Within HSE06@PBE, Sn2SSe3 (P3m1) is found to have a calculated E_gap of 1.14 eV. ordered Ge0.25Si0.75O2 (Cmmm) was studied in r²SCAN+rVV10, where its direction-averaged hole mass m_h (harmonic mean) equals 1.250 m₀. BaAl2ZrO6 (P21/m) (at 1.5 GPa) was studied in GGA-PBEsol, where its electron band mass equals 0.65 m₀. Within GGA-PBE, SrTiO3 (Amm2) (at 3 GPa) is found to have a calculated minimum direct band gap of 2.252 eV. In experiments on SrTiO3 (Pm-3m) at ambient pressure, the smallest direct gap is 3.74 eV (photoelectrolysis quantum efficiency). Within LDA, Na3Cl2I (P-6m2) (remark: without LO-TO splitting) is found to have a highest Γ-point phonon frequency of 239 1/cm. CoNi2Si6 (P-3m1) (-3% biaxial strain in the (0001) plane) was studied in GGA-PBE, where its calculated E_gap equals 0.00 eV. Within HSE06, Mo4SSeTe6 (P3m1) is found to have a calculated minimum direct band gap of 0.310 eV. Within SevenNet-0 (machine-learned potential), CeZr (R-3m) (+1% biaxial strain in the (0001) plane) is found to have an E_strained − E_unstrained of 0.168 meV atom⁻¹ and a mean in-plane normal stress in the tension-positive convention of 0.095 GPa. Within r²SCAN+D3(BJ), Pt2SnTe6 (P-3m1) (-2% uniaxial strain along [1-100]) is found to have a calculated E_gap of 0.00 eV. A two-dimensional structure of MoTe2 (+1.5% uniaxial strain in its plane, at right angles to a shortest lattice vector) was studied in GGA-PBEsol, where its calculated minimum direct band gap equals 1.188 eV. Within r²SCAN, fluorite-type LuH2 (-1% biaxial strain in the (001) plane) is found to have a mean density of states in a window of roughly ±0.2 eV centred on E_F of 0.181 states/eV per atom, an average Fermi velocity of 7.693 10⁵ m/s, an E_strained − E_unstrained of 1.573 meV atom⁻¹ and a mean in-plane normal stress in the tension-positive convention of -1.649 GPa. Within SevenNet-l3i5+D3(BJ) (machine-learned potential), MgTiO3 (P4mm) is found to have an atomic volume of 12.5 A^3/atom. In the lab, MgTiO3 (R-3) shows a volume of 10.26 Å³/atom (diffraction). Within r²SCAN+rVV10, ZnSiN2 (R3m) (-3% biaxial strain in the (10-10) plane) is found to have an E_strained − E_unstrained of 23.82 meV atom⁻¹ and a mean in-plane normal stress in the tension-positive convention of -12.66 GPa. Within GFN1-xTB (tight binding), WTi3CN3 (P3m1) is found to have an atomic volume of 9.7 A^3/atom. Within SevenNet-0 (machine-learned potential), MgHf2Nb (Pmm2) is found to have a K_0 of 91 GPa. Ni3Pt (R-3m) was studied in GGA-PBE, where its mass per unit volume equals 12.40 g/cm³, its avg. NN distance r_NN equals 2.509 Å, its unit-cell parameter a equals 2.634 Å, its c equals 24.83 Å and its ⟨d⟩ from the Pt site to its 12 NNs equals 2.652 Å.